First-principles data

ordered Pb3Hg0.5Zn0.5Se4 (space group P2/m)
functional: DFT (PBE)
density: 7.532 g/cm³
mean distance to the nearest neighbour: 2.772 Å
lattice constant a: 7.611 Å
lattice constant b: 4.430 Å
lattice constant c: 14.43 Å
β of the conventional cell: 104.0 °

GaAl2 (space group P-3m1)
functional: WC
theoretical band gap: 0.00 eV

MnFeNi2 (space group Cmmm)
functional: DFT (PBEsol)
formation energy: -0.03 eV/atom

Ta2NbCN2 (space group P-6m2)
functional: optB88-vdW
density of states within about 0.2 eV of the Fermi level: 0.392 states/eV per atom

GaSe (space group Fm-3m)
functional: DFT-LDA
volume: 19.4 Å³/atom
expt.: GaSe (P63/mmc): volume 24.24 Å³/atom (diffraction)

TeCr3O8 (space group Pm)
functional: DFT (PBE)
volume: 11.7 Å³/atom

PbS, 2D sheet, with the lattice vectors of SnS
functional: DFT-LDA
remark: doubtful
theoretical band gap: 1.18 eV

ordered Sn0.5Si0.5O2 (space group P21), under an applied pressure of 3 GPa
functional: DFT (PBE)
hole mass (harmonic mean over directions): 4.535 m_e